First-principles data

Mo$_{5}$HfGe$_{2}$ in P$\bar{4}$m2, #115 | optB88-vdW | ΔH$_{f}$: -0.12 eV per atom
potassium auride in Cmcm, #63 | ωB97X | computed minimum vertical band gap: 3.344 eV
AgYNa$_{2}$I$_{2}$Br$_{4}$ in P1, #1 | r2SCAN | static dielectric constant κ: 7.4
ScLaCS in R3m, #160 | HSE12s | computed minimum vertical band gap: 1.105 eV | hole effective mass (harmonic mean over directions): 0.451 mₑ
GaVF$_{6}$ in R$\bar{3}$, #148, under biaxial strain of +2.25% in the (0001) plane | r2SCAN (remark: without LO-TO splitting) | ω$_{max}$(Γ): 655 cm-1
AgCuYCa in F$\bar{4}$3m, #216 | HSE06 | elastic constant C$_{44}$: 25.19 GPa | Hill-averaged Poisson ratio: 0.297 | longitudinal sound speed in the polycrystalline material: 3.959 km s⁻¹ | isotropic aggregate V$_{S}$: 2.125 km s⁻¹ | Debye temperature (elastic): 247.1 K
LiIBr2 in P63/mmc | rev-vdW-DF2 (remark: without LO-TO splitting) | ω$_{max}$(Γ): 237 cm-1
GaCoFeHf in F$\bar{4}$3m, #216 | r2SCAN (remark: doubtful: the gap is so narrow that the bands may be crossed or inverted) | computed minimum vertical band gap: 0.051 eV
Hf$_{6}$TeSe$_{3}$ in Amm2, #38, under biaxial strain of +1% in the (001) plane | r2SCAN+D3(BJ) (remark: without LO-TO splitting) | ω$_{max}$(Γ): 202 cm-1
copper(II) sulfide in P6$_{3}$mc, #186, under biaxial strain of +2.4% in the (0001) plane | PBEsol (remark: without LO-TO splitting) | ω$_{max}$(Γ): 328 cm-1 [observed: CuS (hexagonal covellite, P63/mmc): highest zone-centre phonon 474.6 cm⁻¹ (powder, nanostructure, Raman spectroscopy)]
ZrCu$_{2}$Se$_{3}$ in C2/m, #12 | PET-OMat-S (machine-learned potential) | mean atomic volume: 21.5 A^3/atom
RhPt in R-3m | PET-OMat-S (machine-learned potential) | ΔH$_{f}$: -0.02 eV per atom
BaSrCrTaO6 in F-43m, at 4 GPa | MACE-MPA-0 (machine-learned potential) (remark: not the ground state) | mean atomic volume: 12.9 A^3/atom
CaK$_{2}$Cl$_{4}$ in C2/m, #12, (010) in-plane biaxial strain of +2%, no out-of-plane cell relaxation | HSE06 | computed band gap: 6.34 eV
CdAg$_{2}$SiTe$_{4}$ in I$\bar{4}$2m, #121 | PBE0 | computed band gap: 1.67 eV
In$_{4}$BSb$_{5}$ in Imm2, #44, under biaxial strain of +0.5% in the (001) plane | r2SCAN+D4+SOC | DOS within ~0.2 eV of E$_{F}$: 0.040 states/eV per atom | energy difference ΔE with respect to the unstrained lattice: 0.348 meV atom⁻¹ | average in-plane stress (tensile positive): 0.366 GPa
Ru$_{2}$YCaSi$_{2}$ in P4mm, #99 | PBEsol | lowest Γ-point phonon frequency excluding acoustic modes (imaginary reported as negative): 129.8 cm-1 | phonon-limited basal-plane resistivity at room temperature: 38.05 μΩ-cm | e-ph resistivity at room temperature (I ∥ c): 61.42 μΩ-cm | EPC constant λ: 0.296 | mean free path of electrons at room temperature: 4.799 nm
Al$_{3}$ZrHf$_{2}$ in Cmmm, #65 | rev-vdW-DF2 | DOS within ~0.2 eV of E$_{F}$: 0.721 states/eV per atom
Si2C3 in I-4m2 | r2SCAN | mean atomic volume: 9.4 A^3/atom
OsTiTe in F$\bar{4}$3m, #216 | r2SCAN (remark: without LO-TO splitting) | ω$_{max}$(Γ): 234 cm-1
Hf2VIn in P4/mmm | PBEsol (remark: without LO-TO splitting) | ω$_{max}$(Γ): 206 cm-1
K$_{2}$CsAs in Fm$\bar{3}$m, #225 | SCAN | ΔH$_{f}$: -0.42 eV per atom
CuHg2GaSe4 in I-4 | PBEsol | lowest Γ-point phonon frequency excluding acoustic modes (imaginary reported as negative): 29.66 cm-1 | average lattice thermal conductivity at room temperature: 1.594 W m-1 K-1 | basal-plane (⊥ c) lattice thermal conductivity at room temperature: 1.643 W m-1 K-1 | c-axis κ$_{lat}$ at room temperature: 1.497 W m-1 K-1 | lattice thermal conductivity (κ$_{xx}$ + κ$_{yy}$ + κ$_{zz}$)/3 at room temperature with one isotope per element: 1.599 W m-1 K-1
Ti2MoNi in P4/mmm | SCAN+rVV10 | ΔH$_{f}$: -0.30 eV per atom
Ti3InO in Pm-3m | PBEsol | DOS within ~0.4 eV of E$_{F}$: 1.178 states/eV per atom | spin polarisation near the Fermi level: 6.10 % | maximum local spin moment: 0.283 Bohr magnetons
CuAuSrGe$_{2}$ in I$\bar{4}$m2, #119 | PBEsol | B$_{0}$: 82 GPa
CsIrS2 in R3m | PET-OMat-S (machine-learned potential) | mean atomic volume: 22.9 A^3/atom
Mn2B2Si in Cmmm | r2SCAN | longest center-to-vertex distance in the Si coordination polyhedron: 2.193 Å
PdTi$_{4}$ in I4/mmm, #139 | EAM (force field) (remark: doubtful: it relaxed to a cell whose proportions differ from the given one's by over 8%; without LO-TO splitting) | ω$_{max}$(Γ): 263 cm-1
A15 V3Ga in Pm-3n, -1.5% biaxial strain in the (001) plane | PBEsol | computed band gap: 0.00 eV [observed: unstrained V3Ga (β, Cr3Si type, Pm-3n): band gap 0 eV (a metal, no gap)]
AlZrY in P4/nmm, #129 | PBEsol | DOS within ~0.2 eV of E$_{F}$: 1.079 states/eV per atom | arithmetic mean of the Voigt and Reuss shear moduli: 24.30 GPa | Young's modulus E in the Hill approximation: 65.44 GPa | elastic constant C$_{11}$: 88.54 GPa | elastic constant C$_{12}$: 68.24 GPa | elastic constant C$_{13}$: 55.72 GPa
Cd$_{2}$GeTe$_{4}$ in I$\bar{4}$, #82, lattice fixed to that of Hg$_{2}$GeTe$_{4}$ | HSEsol | computed minimum vertical band gap: 1.287 eV